Computed values

Be2CuGaSe4 [I-42m] / MACE-MPA-0+D3(BJ) (machine-learned potential) (remark: without LO-TO splitting) / highest Γ-point phonon frequency 492 cm⁻¹
rhombohedral Cd2 H1 N1 [R-3m, no. 166] / vdW-DF3-opt1 (remark: without LO-TO splitting) / highest Γ-point phonon frequency 561 cm⁻¹
monoclinic Cr1 Na1 S4 Ti1 [Cm, no. 8] / r2SCAN (remark: without LO-TO splitting) / highest Γ-point phonon frequency 387 cm⁻¹
orthorhombic Ge1 S1 Se1 Sn1 [Pmmn, no. 59] / optB88-vdW (remark: without LO-TO splitting) / highest Γ-point phonon frequency 208 cm⁻¹
cubic Co2 Mn1 Sn1 [Fm-3m, no. 225] / PET-OMat-S (machine-learned potential) (remark: without LO-TO splitting) / highest Γ-point phonon frequency 241 cm⁻¹
cubic Al1 Ga3 Ge4 Pt4 [P-43m, no. 215], uniaxial strain ∥ [001]: +2% / r2SCAN (remark: without LO-TO splitting) / highest Γ-point phonon frequency 276 cm⁻¹
trigonal Al3 Ga3 S3 Se2 Te1 [P31m, no. 157], under biaxial strain of +1% in the (0001) plane / PET-OMat-S+D3(BJ) (machine-learned potential) (remark: without LO-TO splitting) / highest Γ-point phonon frequency 410 cm⁻¹
InGaAl2N4 [R-3m], at 5 GPa / r2SCAN (remark: without LO-TO splitting) / highest Γ-point phonon frequency 767 cm⁻¹
tetragonal Pt8 Zr1 [I4/mmm, no. 139] / PBEsol (remark: without LO-TO splitting) / highest Γ-point phonon frequency 213 cm⁻¹
cubic MnZrF6 [Fm-3m], -0.5% biaxial strain in the (001) plane / PBE0 (remark: without LO-TO splitting) / highest Γ-point phonon frequency 651 cm⁻¹
monoclinic Au1 V2 [C2/m, no. 12], uniaxial strain ∥ [001]: -0.8% / r2SCAN (remark: without LO-TO splitting) / highest Γ-point phonon frequency 307 cm⁻¹
N3Cl [Cmc21] / HSE06+D3 (remark: without LO-TO splitting) / highest Γ-point phonon frequency 2338 cm⁻¹
Sc2Co2MnFeGe4 [C222] / MACE-MPA-0 (machine-learned potential) (remark: not the ground state; without LO-TO splitting) / highest Γ-point phonon frequency 292 cm⁻¹
hexagonal In1 Ni3 Sn2 [P6/mmm, no. 191], (0001)-plane biaxial strain: +3%, cell clamped out of plane / r2SCAN (remark: without LO-TO splitting) / highest Γ-point phonon frequency 229 cm⁻¹
tetragonal Au2 Ga1 In1 Te4 [I-4, no. 82], at 8 gigapascals / rev-vdW-DF2 (remark: without LO-TO splitting) / highest Γ-point phonon frequency 220 cm⁻¹
monoclinic Cl (chlorine) [P21/c, no. 14], at 3 gigapascals / HSE06+D3 (remark: without LO-TO splitting) / highest Γ-point phonon frequency 544 cm⁻¹ [lab value: Cl (Cmce) at ambient pressure: highest zone-centre phonon = 539 cm⁻¹ (Raman spectroscopy)]
tetragonal Cu1 Ga1 Te4 Zn2 [I-42m, no. 121] / MACE-MPA-0 (machine-learned potential) (remark: without LO-TO splitting) / highest Γ-point phonon frequency 185 cm⁻¹
tetragonal Mo2 Ti3 [I4/mmm, no. 139] / PET-OMAD-S (machine-learned potential) (remark: without LO-TO splitting) / highest Γ-point phonon frequency 267 cm⁻¹
Cu3VS3Se [R3m], +1.5% uniaxial strain along [11-20], other dimensions held / PBEsol (remark: without LO-TO splitting) / highest Γ-point phonon frequency 444 cm⁻¹
orthorhombic Al4 Cu1 Rh3 [Pmmm, no. 47] / SevenNet-l3i5 (machine-learned potential) (remark: without LO-TO splitting) / highest Γ-point phonon frequency 347 cm⁻¹
orthorhombic B2 Cr1 Re1 [Amm2, no. 38] / PBEsol (remark: without LO-TO splitting) / highest Γ-point phonon frequency 767 cm⁻¹
monoclinic As2 Ca1 [P21/m, no. 11] / PBEsol (remark: without LO-TO splitting) / highest Γ-point phonon frequency 242 cm⁻¹
Mg2TiO4 [P-3m1] / CAM-B3LYP (remark: without LO-TO splitting) / highest Γ-point phonon frequency 802 cm⁻¹ [lab value: Mg2TiO4 (alloy, Fd-3m): highest zone-centre phonon = 728 cm⁻¹ (Raman spectroscopy)]
Ga6AsP3Sb2 [P1] / PBEsol (remark: without LO-TO splitting) / highest Γ-point phonon frequency 359 cm⁻¹
monoclinic K1 La1 Rb1 Te4 Y1 [P2/m, no. 10], under biaxial strain of +1.6% in the (001) plane / PET-OMat-S (machine-learned potential) (remark: without LO-TO splitting) / highest Γ-point phonon frequency 152 cm⁻¹
tetragonal Au1 In5 [P4/mmm, no. 123] / PET-OMat-S (machine-learned potential) (remark: without LO-TO splitting) / highest Γ-point phonon frequency 95 cm⁻¹
CoI3 [R-3], at 6 GPa / rVV10 (remark: without LO-TO splitting) / highest Γ-point phonon frequency 238 cm⁻¹
orthorhombic Al1 Lu2 Pt2 [Immm, no. 71], in the unit cell of Lu2Ni2Al / PBEsol (remark: without LO-TO splitting) / highest Γ-point phonon frequency 446 cm⁻¹
cubic C4 Hf3 Nb1 [Pm-3m, no. 221] / HSE06 (remark: without LO-TO splitting) / highest Γ-point phonon frequency 605 cm⁻¹
rhombohedral Ga3 O7 V1 [R3m, no. 160], under biaxial strain of -1% in the (11-20) plane / PBEsol (remark: without LO-TO splitting) / highest Γ-point phonon frequency 1000 cm⁻¹
cubic Ag1 Al1 C4 N4 [P-43m, no. 215] / PBEsol (remark: without LO-TO splitting) / highest Γ-point phonon frequency 2228 cm⁻¹
rhombohedral C1 Ge1 Pt2 Ti2 [R3m, no. 160] / PET-OMAD-S (machine-learned potential) (remark: without LO-TO splitting) / highest Γ-point phonon frequency 337 cm⁻¹